Simulation summary

formula; symmetry; case; observed; method; remark; highest phonon wavenumber at q = 0 (without LO–TO splitting) [cm⁻¹]
AlSb; F-43m; +2.25% shear strain between [110] and [001]; unstrained AlSb (F-43m): highest zone-centre phonon 319 cm⁻¹ (infrared reststrahlen reflectivity); HSE; without LO-TO splitting; 322
SrYO4; Cm, No. 8; -; -; r²SCAN; "doubtful: a missing or small moment may come from starting with too little spin, or none; without LO-TO splitting"; 1027
AgSn2P3; Cc, No. 9; -; -; PET-OMat-S (machine-learned potential); without LO-TO splitting; 325
Nb3C2P; P63/mmc, No. 194; -; -; HSE; without LO-TO splitting; 661